Calculated properties

Experimentally, VPt3 (Pm-3m) has a volume of 14.49 Å³/atom (diffraction). According to r2SCAN+rVV10, orthorhombic V-Pt compound VPt3 (#59) has a volume per atom of 14.6 A^3/atom.
In experiments on AsS (C2/c), the volume is 25.21 Å³/atom (diffraction). At the rev-vdW-DF2 level, monoclinic AsS (#15) shows a volume per atom of 24.5 A^3/atom.
According to r2SCAN+D3(BJ), La3Ru2Ge3 (C2/m) (+2% biaxial strain in the (010) plane) has a volume per atom of 23.9 A^3/atom.
According to DFT (PBEsol), orthorhombic ordered Ta0.5Nb0.5N (#44) (-2% biaxial strain in the (001) plane) has a volume per atom of 10.3 A^3/atom.
According to DFT (r2SCAN), orthorhombic KAgF2 (potassium silver fluoride) (#51) has a volume per atom of 16.3 A^3/atom.
At the Stillinger-Weber (force field) level, rhombohedral Cd6S5Te (#146) (at 1.5 GPa) shows a volume per atom of 25.6 A^3/atom.
At the DFT (r2SCAN) level, orthorhombic Ti-Ru-Ni-Al compound TiRuNi3Al3 (#38) (+0.8% uniaxial strain along [100]) shows a volume per atom of 12.6 A^3/atom.
According to DFT-LDA, tetragonal Co-Pd compound Co3Pd5 (#123) has a volume per atom of 12.8 A^3/atom.
According to r2SCAN+SOC, cubic Ti-Ir-Bi compound Ti6IrBi (#200) has a volume per atom of 16.9 A^3/atom.
According to PET-MAD-S 1.6 (machine-learned potential), rhombohedral NaAg2AlCl6 (sodium silver aluminum chloride) (#146) (+0.8% biaxial strain in the (10-10) plane) has a volume per atom of 22.7 A^3/atom.
When unstrained NpOSe (P4/nmm) is measured, the volume is 17.31 Å³/atom (100 K, diffraction). According to MACE-MPA-0 (machine-learned potential), NpOSe (P4/nmm) (+0.8% uniaxial strain along [100]) has a volume per atom of 17.5 A^3/atom.
At the DFT (r2SCAN) level, orthorhombic Mn-Rh-Bi compound MnRhBi3 (#65) shows a volume per atom of 25.8 A^3/atom.
According to DFT (r2SCAN), tetragonal Mg-La-Hf compound Mg3LaHf2 (#123) has a volume per atom of 24.0 A^3/atom.
At the mBEEF level, Ag8Ge (I4/mmm) shows a volume per atom of 17.4 A^3/atom.
At the PET-OMat-S (machine-learned potential) level, WV3O8 (Cmmm) (-1% biaxial strain in the (001) plane) shows a volume per atom of 10.9 A^3/atom.
At the PET-OMat-S (machine-learned potential) level, rhombohedral Mn2V3AlS8 (manganese vanadium aluminum sulfide) (#166) shows a volume per atom of 18.6 A^3/atom.